Y4ZnPTe2 (P2/m)
functional: r2SCAN+rVV10
E_above_hull: 74 meV per atom
cohesion energy: 4.80 eV per atom
D(E_F): 0.47 per eV per atom
unrenormalised electronic heat capacity coefficient: 8.80 mJ/(mol K²)
D_calc: 5.56 g/cm³
formation enthalpy with spin-orbit coupling: -1.341 eV per atom

Hf2FeAg (P4/mmm, No. 123)
functional: r2SCAN + spin-orbit coupling
orbital moment μ_L of Hf for spins parallel to the c axis: -0.034 μ_B
orbital contribution to the Hf magnetic moment with spins oriented along the a axis: -0.028 μ_B

Cu2ZnIrO6 (P1, No. 1), Ir-193 Moessbauer spectrometry
functional: r2SCAN meta-GGA
iridium quadrupole splitting Δ: -1.14 mm/s
V_zz(Ir): -6.71 ×10²¹ V/m²
η_Q(Ir): 0.80

BaCaIr2N2 (P-4m2)
functional: r2SCAN meta-GGA
daylight transmittance of a 10 nm film: 46 %

Fe4Rh5Au (P4/mmm, No. 123), Au-197 Moessbauer spectrometry
functional: r2SCAN meta-GGA
gold quadrupole splitting Δ: 0.25 mm/s
V_zz(Au): 2.39 ×10²¹ V/m²
η_Q(Au): 0.00

VRhIrGa (I-4m2, No. 119)
functional: r2SCAN + spin-orbit coupling
orbital magnetic moment of iridium with spins along [1 −1 0]: 0.014 μ_B

TiFeCuGa (F-43m)
functional: r2SCAN + spin-orbit coupling
MCA constant: -0.21 MJ/m³
magnetocrystalline anisotropy energy: -0.067 meV per magnetic atom

tetragonal Bi2O2Se(101)/cubic MgSe(100) interface
functional: r2SCAN+rVV10 with HSE06 band edges
band offset CBM(Bi2O2Se) − CBM(MgSe): -1.84 eV

ScZrMnNi3 (R3m)
functional: r2SCAN + spin-orbit coupling
orbital contribution to the Mn magnetic moment with spins oriented along the a axis: 0.018 μ_B

Fe3Zn5 (Cmmm, No. 65)
functional: r2SCAN + spin-orbit coupling
MCA constant: 0.31 MJ/m³
magnetocrystalline anisotropy energy: 0.067 meV per magnetic atom
magnetocrystalline anisotropy field μ₀H_A: 0.96 T
magnetic hardness parameter κ: 0.76
theoretical limit of the magnetic energy product (BH)_max: 135 kJ/m³

Ag2MoO4 (Fd-3m), on the r2SCAN structure
functional: G₀W₀@r2SCAN
calculated direct gap E_g^dir: 3.92 eV
experiment: optical gap = 3.38 eV (the highest of five samples, the lowest being 3.30 eV, at an unstated temperature, by diffuse reflectance, on a powder)

Sc3Zr2Fe2 (C2/m, No. 12)
functional: r2SCAN + spin-orbit coupling
Zr orbital moment for magnetization along [−0.05 0 1]: -0.012 μ_B
Fe orbital moment for magnetization along [−0.05 0 1]: 0.038 μ_B
Fe orbital magnetic moment (spin quantization axis along b): 0.040 μ_B

niggliite (PtSn)
functional: PBE0
formation energy from the elements: -0.69 eV per atom
experiment: formation enthalpy = -117 kJ/mol (at 298 K, by direct calorimetry)

Fe13Ga3 (Amm2), neutral Ga vacancy, site 2b at 0.5 0 0.53, Ga-rich
functional: r2SCAN meta-GGA
remark: ends as Fe on Ga's site beside a vacancy of Fe
formation enthalpy: 1.46 eV

Ti2AuZn3 (Fmmm, No. 69)
functional: r2SCAN meta-GGA
V_zz(Au): 23.5 ×10²¹ V/m²
η_Q(Au): 0.03
Au quadrupolar coupling constant C_Q (absolute value): 311 MHz
frequency of the uppermost Au NQR line: 156 MHz

Ge3As2Te6 (R3m, No. 160), valence-band holes
functional: r2SCAN + spin-orbit coupling
remark: The undoped crystal's own electrons and holes change the coefficient by 10 μV/K or more up to 10²⁰ per cm³ at 300 K, up to 10²⁰ at 600 K and up to 10²⁰ at 900 K, and the second set's often at heavier doping and lower temperature too. Those values hang on the overlap, and on giving electrons and holes the same relaxation time. r2SCAN can close a real gap. HSE06 gives these bands no gap
max. power factor/τ (T = 300 K): 5.5 ×10¹⁰ W/(m K² s)
max. power factor/τ (T = 600 K): 6.7 ×10¹⁰ W/(m K² s)
max. power factor/τ (T = 900 K): 13 ×10¹⁰ W/(m K² s)